When Pt5Cd (P4/mmm) is calculated with HSE12, the lowest Γ-point phonon frequency excluding acoustic modes (imaginary reported as negative) is -52.59 cm-1. When V2B3 (Cmcm, No. 63) (biaxially strained by -1% in the (001) plane) is calculated with PBEsol, the volume is 8.0 Å3/atom. In experiments on unstrained V2B3 (Cmcm), the volume is 8.41 Å³/atom (diffraction).